Calculated properties

orthorhombic Co1 Si1 V1 (Pnma, no. 62) | PET-OMat-S (machine-learned potential) | volume: 12.1 Å³ per atom; vs measured: volume 12.23 Å³/atom (293 K, diffraction)
tetragonal Bi4 Sn1 (I4/mmm, no. 139) | r2SCAN+D3(BJ) | density of states within about 0.2 eV of the Fermi level: 0.586 states/eV per atom
Li6CoCl8 Suzuki phase, -3.6% biaxial strain in the (001) plane | PBE | largest spin moment on one atom: 2.477 μB | energy relative to the unstrained cell: 3.296 meV/atom | mean in-plane stress, positive in tension: -2.155 GPa
LuTaO4 (P-4m2) | r2SCAN (remark: doubtful) | hole mass (harmonic mean over directions): 1.262 m_e
orthorhombic Al2 Ga1 P3 (Cmc21, no. 36), Cmc21 order with 33% unlike pairs | PBE+D3(BJ) (remark: doubtful: it includes the strain energy of another functional's geometry) | formation energy: -0.51 eV per atom
face-centered cubic Pd | EAM (force field) | volume: 14.7 Å³ per atom; vs measured: volume 14.71 Å³/atom (diffraction)
tetragonal Cd1 O2 Sn1 (P4mm, no. 99), at 1 GPa | rev-vdW-DF2 | volume: 16.8 Å³ per atom
CuInC2O6 (R-3) | PBE+U | calculated band gap: 2.01 eV
trigonal Al1 N2 Sc1 (P3m1, no. 156) | GW (G₀W₀@PBE) | calculated band gap: 4.22 eV
orthorhombic Co4 F6 O1 (Ccce, no. 68) | PBE+U | formation energy: -2.12 eV per atom
BaSr2Hf3O9 (Cmmm) | MACE-MPA-0 (machine-learned potential) | volume: 14.4 Å³ per atom
tetragonal Cd2 Se3 Zn1 (I-4m2, no. 119) | MACE-MPA-0+D3(BJ) (machine-learned potential) | volume: 26.7 Å³ per atom
orthorhombic Ag4 In2 Sb1 Sn1 (Pmm2, no. 25), at 4.5 GPa | PBE | lattice constant a: 4.561 Å | lattice constant b: 6.010 Å | lattice constant c: 6.179 Å | density: 8.838 g/cm³ | mean distance to the nearest neighbour: 2.905 Å | shortest distance from Sn to its first shell of neighbours: 2.918 Å
monoclinic O4 Si1 Sn1 (C2, no. 5) | PBEsol | density: 3.272 g/cm³ | mean distance to the nearest neighbour: 1.756 Å | lattice constant a: 9.039 Å | lattice constant b: 5.212 Å | lattice constant c: 9.087 Å | β of the conventional cell: 91.70 °
monoclinic Al1 Mg1 Na1 Se3 (C2/c, no. 15) | mBJ | calculated smallest direct gap: 2.367 eV
In2GaAlO6 (R3), +2.4% uniaxial strain along [1-100], other dimensions held | PBE | electron effective mass: 0.20 electron masses